DFT results

orthorhombic trizirconium tetranitride
functional: HSE06
theoretical band gap: 1.98 eV
observed: band gap = 1.8 eV (optical absorption)

As2Ba2Ge (space group P2_1/c)
functional: r2SCAN+rVV10
density: 5.29 g/cc
energy relative to competing phases: -23 meV per atom
cohesive energy: 4.04 eV atom⁻¹